Computed values

AsCuMg (P4/nmm) was studied in r²SCAN, where its ΔHf equals -0.43 eV atom⁻¹.
Within r²SCAN, Li4MgGe (P-3m1) is found to have a ΔHf of -0.23 eV atom⁻¹.
Mn5Co2 (C2/m) was studied in r²SCAN, where its ΔHf equals -0.09 eV atom⁻¹.
Within r²SCAN+U, FeGe2MgO6 (C2/c) is found to have a ΔHf of -2.11 eV atom⁻¹.
pyrite-type PtSb2 (Pa-3) was studied in r²SCAN+rVV10, where its ΔHf equals -0.53 eV atom⁻¹. Measurements on it find a formation enthalpy of -159.6 kJ/mol (powder, high-temperature direct synthesis calorimetry).
MnNi2Te3 (P6_3/mmc) was studied in r²SCAN, where its ΔHf equals -0.25 eV atom⁻¹.
Within r²SCAN+rVV10, Ba(C6H4O2N)(NO3) (P-1) is found to have a ΔHf of -0.68 eV atom⁻¹.
Within r²SCAN+rVV10, LiNO3 (R-3c) is found to have a ΔHf of -1.09 eV atom⁻¹. As measured, it has a formation enthalpy of -482.3 kJ/mol (trigonal, 298 K).
Within r²SCAN, corundum diiridium trioxide is found to have a ΔHf of -0.49 eV atom⁻¹.
Ni2P2Y (I4/mmm) was studied in r²SCAN, where its ΔHf equals -1.09 eV atom⁻¹.
Ga2MoTi3 (Cmmm) was studied in r²SCAN, where its ΔHf equals -0.49 eV atom⁻¹.
Mo3N4Zr (Pm-3m) was studied in r²SCAN, where its ΔHf equals -0.59 eV atom⁻¹.
Within r²SCAN, B2C6Ca (Fmm2) is found to have a ΔHf of -0.20 eV atom⁻¹.
CuKLa2Se4 (Cmcm) was studied in r²SCAN+rVV10, where its ΔHf equals -1.81 eV atom⁻¹.
Al3MnY2 (R-3m) was studied in PBEsol, where its ΔHf equals -0.39 eV atom⁻¹.
Within r²SCAN, antifluorite dirubidium telluride is found to have a ΔHf of -1.21 eV atom⁻¹.
NiTeO3 (Pnma) was studied in r²SCAN+U, where its ΔHf equals -1.18 eV atom⁻¹.
CdCl3Li (P2_1/m) was studied in r²SCAN, where its ΔHf equals -1.64 eV atom⁻¹.
Within HSE06, HfTiO4 (P21212) is found to have a ΔHf of -3.37 eV atom⁻¹. In experiments on HfTiO4 (orthorhombic alpha-PbO2 type, disordered, Pbcn), the formation enthalpy is -2034 kJ/mol (powder, 298 K, oxide-melt solution calorimetry with tabulated oxide enthalpies).
Within vdW-DF-cx, Ag2GeTe4Tl2 (P2/c) is found to have a ΔHf of -0.09 eV atom⁻¹.
Within r²SCAN+rVV10, kesterite-type Cu2SiTe4Zn is found to have a ΔHf of -0.21 eV atom⁻¹.
Within r²SCAN+U, Ca4MgGa8O17 (C2) (no spin) is found to have a ΔHf of -2.58 eV atom⁻¹.
Within r²SCAN, Be2GeN4Si (Pc) is found to have a ΔHf of -1.08 eV atom⁻¹.
Within r²SCAN, F6Mg2Sn (P-31m) is found to have a ΔHf of -3.29 eV atom⁻¹.